chalcopyrite AgInTe2 | DFT (PBEsol) | atomic volume: 33.0 A^3/atom; vs lab value: volume 33.02 Å³/atom (diffraction)